First-principles data

Q: What does PET-OMat-S+D3(BJ) (machine-learned potential) give for C2H6N10O2 (P-1) (P = 2 GPa)?
A: The average volume per atom is 8.3 Å3/atom.
When C2H6N10O2 (P-1) at ambient pressure is measured, the volume is 8.77 Å³/atom (298 K, diffraction).